CoPdSbAs (Pmm2), biaxially strained by +1.2% in the (001) plane / PET-OMAD-S (machine-learned potential) / volume 16.9 Å³ per atom
BaPb$_{3}$Al$_{2}$Nb$_{2}$O$_{12}$ (I4mm) / DFT (r2SCAN) / volume 12.4 Å³ per atom
Mo2AlCu (Pmm2), at 8 GPa / SevenNet-0 (machine-learned potential) (remark: doubtful: it relaxed to a cell whose proportions differ from the given one's by over 8%) / volume 13.9 Å³ per atom
LiSbS$_{2}$ (Pmmm) / DFT-LDA / volume 21.7 Å³ per atom
Zr2NiZnGe2 (Immm) / DFT (PBE) / volume 16.8 Å³ per atom
SnHfSi$_{2}$O$_{8}$ (Imm2) / DFT (r2SCAN) / volume 10.1 Å³ per atom
Al$_{4}$P$_{2}$BiSb (Pmm2), +1.2% uniaxial strain parallel to [010] / MACE-MPA-0 (machine-learned potential) / volume 25.6 Å³ per atom
HfZrNbGeO$_{8}$ (I$\bar{4}$) / MACE-MPA-0 (machine-learned potential) / volume 11.0 Å³ per atom
perovskite-type Sc$_{3}$BIn / DFT-LDA / volume 19.2 Å³ per atom [observed: volume = 18.96 Å³/atom (diffraction)]
Pd$_{5}$CaSe (P4/mmm) / DFT (PBEsol) / volume 16.6 Å³ per atom
rock-salt lead(II) telluride / DFT (r2SCAN) / volume 34.9 Å³ per atom [observed: volume = 33.60 Å³/atom (diffraction)]
rutile stannic oxide (P4$_{2}$/mnm), biaxially strained by -1% in the (110) plane / r2SCAN+SOC / volume 11.9 Å³ per atom [observed: unstrained SnO2 (P42/mnm): volume = 11.92 Å³/atom (diffraction)]